First-principles data

La2Co2AlC in Immm | Meep, on r²SCAN | dense-line contrast of the mask: 94.5 % | mask-induced best-focus difference between two pitches: 8.7 nm
RbBiSiS4 in P21/c, (10-3) surface | r²SCAN (remark: perhaps lowered by a distortion) | surface formation energy: 0.2 J/m²
monoclinic ZnHf₃Si₃ in C2/m | r²SCAN | net spin moment: 0.0 μB per atom
rhombohedral InHgAsSe in R3m, temperature: 300 | Boltzmann equation in the hybrid HSE06 | direction-averaged lattice thermal conductivity κ_lat at 300 K from the HSE06 phonon BTE: 2.20 W m⁻¹ K⁻¹ | κL along the lowest-κ direction at 300 K (HSE06, BTE): 1.67 W m⁻¹ K⁻¹ | ratio of κL along the most conductive direction to that along the least conductive at 300 K (Boltzmann transport, HSE06): 1.48 | mode-averaged relative phonon linewidth ⟨Γ/ω⟩ (HSE06 + BTE, 300 K): 3.80 % | coherence fraction κC/κL at 300 K (HSE06, BTE): 3.00 %
tetragonal Cd₂CuHf in I4/mmm | r²SCAN | density: 10.63 g/cm³ | decomposition energy ΔEd (compound minus competing phases): 48 meV atom⁻¹ | E_coh per atom: 3.16 eV atom⁻¹ | DOS(EF): 0.39 per eV per atom
monoclinic Al₂Ca₄Si₂O₁₁ in C2 | r²SCAN | net spin moment: 0.0 μB per atom
tetragonal Ag₃Mg₄ in I4/mmm | r²SCAN | B0: 63 GPa
hexagonal AlHf₃ in P6₃/mmc | r²SCAN | modulus of rigidity (G): 61 GPa | Young's modulus: 155 GPa
chalcopyrite silver aluminium sulfide | r²SCAN | density: 3.90 g/cm³ | decomposition energy ΔEd (compound minus competing phases): -80 meV atom⁻¹ | E_coh per atom: 4.00 eV atom⁻¹; vs expt.: density = 3.94 g/cm³ (chalcopyrite)
LuPdGa in Pnma | the Boltzmann equation for a metal (on r²SCAN's electron-phonon coupling, with PBEsol's spin-orbit correction) | electron mean free path λ (300 K): 4.63 nm | resistivity due to phonon scattering at 300 K, calculated with the r2SCAN functional and any correction for spin-orbit interaction: 34.22 μΩ·cm | r2SCAN square-wire resistivity ρ (w = 8 nm, T = 300 K, any SOC correction included): 35.0 μΩ·cm | Drude relaxation time at 300 K (r2SCAN, with any spin-orbit correction): 7.5 fs | ratio of worst-direction to best-direction resistivity in r2SCAN, after any SOC correction: 2.11 | electrical resistivity due to phonon scattering at 300 K in the direction of highest conductivity (r²SCAN plus any spin-orbit coupling correction): 26.41 μΩ·cm
CaHgZn2S4 in I-42m | r²SCAN | electronic contribution to the dielectric constant from r2SCAN: 5.51
tetragonal CuNa₅I₄ in I4/mmm, temperature: 300, bands: hse06, carriers: holes, doping: 19 | strained cells' stresses (r²SCAN+rVV10) | AMSET input longitudinal modulus: 31 GPa
tetragonal BeZn₃Te₄ in I4̄2m, (102) surface plane | r²SCAN+rVV10 | ionization potential: 5.5 eV
Cu2ZnSnTe3Se in Cm, anion: Se | r²SCAN+rVV10 | reaction energy for hydrolysis to H₂Se: 0.48 eV per H₂O
zircon-type scandium vanadate | r²SCAN+rVV10 | B0: 169 GPa; vs expt.: bulk modulus = 178 GPa (zircon, 300 K, high-pressure powder XRD)
Ca2HfO4 in Pbca, wavelength: 165, thickness: 2000, diameter: 50, bias: 3, gap: HSE06, bands: semilocal | HSE06, with r²SCAN's spin-orbit correction | theoretical photodiode band gap: 6.06 eV